{"formula": "Li2SnGeS4", "sg": "Cm", "case": "-1.5% biaxial strain in the (100) plane, other dimensions held", "xc": "HSE06", "mean NN distance [Å]": 2.318, "smallest first-neighbour distance of lithium [Å]": 2.434, "longest Li bond length in the first coordination shell [Å]": 2.458}
{"formula": "germanium disulfide", "sg": "#137", "xc": "B3PW91", "calculated E_g^dir [eV]": 2.481}
{"formula": "ZrTaTi2V2Ru2", "sg": "P-4m2", "xc": "PBEsol", "magnetic moment per atom [μB/atom]": 0.00}
{"formula": "CsTmS2", "sg": "#166", "xc": "PBEsol", "volume [A^3/atom]": 27.6}
{"formula": "Pt5Pd2Zn", "sg": "#139", "xc": "r2SCAN", "volume [A^3/atom]": 15.0}
{"formula": "CoGe2", "sg": "I4/mmm", "experiment": "CoGe2 (phase not stated): band gap = 0 eV (metallic, no gap)", "xc": "WC", "calculated band gap [eV]": 0.00}
{"formula": "AgSc4AlSe8", "sg": "#111", "case": "+1.2% uniaxial strain along [100]", "xc": "LDA", "hole effective mass (harmonic mean over directions) [m₀]": 1.194}
{"formula": "RhPtNiGa", "sg": "#216", "case": "+2.25% biaxial strain in the (110) plane", "xc": "r2SCAN", "near-Fermi-level density of states (DOS, window half-width ≈ 0.2 eV) [states/eV per atom]": 0.813, "Fermi velocity averaged over the Fermi surface [10⁵ m/s]": 2.196, "spin polarization around the Fermi energy [%]": -77.51, "largest atomic spin magnetic moment [μB]": 0.973, "orbital moment of the most magnetic element [μB]": 0.060, "energy relative to the unstrained structure [meV/atom]": 7.642}
{"formula": "AgSnCl3", "sg": "P1", "xc": "evGW0@r2SCAN", "calculated band gap [eV]": 4.77}
{"formula": "PdFe5B2", "sg": "#71", "case": "spins ferromagnetic", "xc": "HSE06", "calculated band gap [eV]": 0.00}
{"formula": "defect chalcopyrite mercury gallium selenide", "case": "+1% uniaxial strain along [001]", "xc": "LDA", "hole effective mass (harmonic mean over directions) [m₀]": 0.220}
{"formula": "Cs2TlCl5", "sg": "I4mm", "case": "-1.5% uniaxial strain along [110]", "xc": "WC", "calculated band gap [eV]": 2.45}
{"formula": "CsO2Cl", "sg": "#63", "case": "-3% biaxial strain in the (100) plane", "xc": "HSE06", "effective mass of electrons [m₀]": 0.74}
{"formula": "CuSc2AlO5", "sg": "#156", "xc": "r2SCAN+rVV10", "remark": "doubtful", "hole effective mass (harmonic mean over directions) [m₀]": 3.665}
{"formula": "Sn2C3", "sg": "#44", "xc": "r2SCAN+rVV10", "volume [A^3/atom]": 13.5}
{"formula": "Mg5S3Te2", "sg": "#71", "xc": "PBEsol", "volume [A^3/atom]": 20.7}
{"formula": "V9O17", "sg": "P-1", "xc": "LAK", "spin polarization around the Fermi energy [%]": 99.90}
{"formula": "CrMn2Co", "sg": "#225", "case": "+2.4% biaxial strain in the (110) plane, other dimensions held", "xc": "PBEsol", "remark": "doubtful", "magnetic moment per atom [μB/atom]": 1.21}
{"formula": "barium titanate", "sg": "#38", "case": "+4.5% shear strain between [010] and [100]", "xc": "PBEsol", "energy relative to the unstrained structure [meV/atom]": 9.665, "shear stress τ [GPa]": 5.424}
{"formula": "CuAgN2C2O2", "sg": "#2", "case": "P-1 order with 100% unlike pairs", "xc": "LDA", "effective mass of electrons [m₀]": 1.49}
{"formula": "C2H6N10O2", "sg": "P-1", "case": "at 2 GPa", "xc": "HSE06+D3(BJ)", "calculated E_g^dir [eV]": 4.527}
{"formula": "KFeAlH6", "sg": "#149", "xc": "HSE06", "calculated density [g cm⁻³]": 2.255, "mean NN distance [Å]": 1.720, "lattice constant a [Å]": 4.316, "unit-cell edge length c [Å]": 5.843, "avg. NN distance at the Fe site (6 neighbors) [Å]": 1.599}
{"formula": "TaAu2", "sg": "#71", "xc": "EAM (force field)", "remark": "doubtful: it relaxed to a cell whose proportions differ from the given one's by over 8%", "volume [A^3/atom]": 17.9}
{"formula": "C6H10N2O4", "sg": "Ibam", "case": "at 4.5 GPa", "experiment": "C6H10N2O4 (Ibam) at ambient pressure: volume = 8.17 Å³/atom (293 K, diffraction)", "xc": "HSE06+D3(BJ)", "volume [A^3/atom]": 7.0}
{"formula": "Lu3PdNi2", "sg": "#123", "xc": "PBEsol", "volume [A^3/atom]": 17.9}
{"formula": "ScInTe3", "sg": "#36", "xc": "MACE-MPA-0+D3(BJ) (machine-learned potential)", "remark": "without LO-TO splitting", "top zone-centre optical mode [cm-1]": 209}
{"formula": "K2SeF2Cl4", "sg": "#139", "xc": "DD-RSH-CAM", "calculated E_g^dir [eV]": 5.150}
{"formula": "SrCu2Se4", "sg": "I41/a", "xc": "r2SCAN", "lattice constant a [Å]": 7.728, "unit-cell edge length c [Å]": 11.47, "calculated density [g cm⁻³]": 5.145, "mean NN distance [Å]": 2.455, "smallest first-neighbour distance of selenium [Å]": 2.338, "longest Se bond length in the first coordination shell [Å]": 2.410}
{"formula": "KH2OCl", "sg": "#51", "xc": "HSE06", "calculated band gap [eV]": 6.41}
{"formula": "Au2Pb3", "sg": "#194", "xc": "mBEEF", "volume [A^3/atom]": 26.4}
{"formula": "Sn5SiGe6", "sg": "#156", "case": "-3% biaxial strain in the (0001) plane", "xc": "LDA", "near-Fermi-level density of states (DOS, window half-width ≈ 0.4 eV) [states/eV per atom]": 0.095}
{"formula": "CaBiSe2Br", "sg": "C2/m", "case": "on the lattice of CaBiS2Br", "xc": "HSE06", "calculated E_g^dir [eV]": 2.759}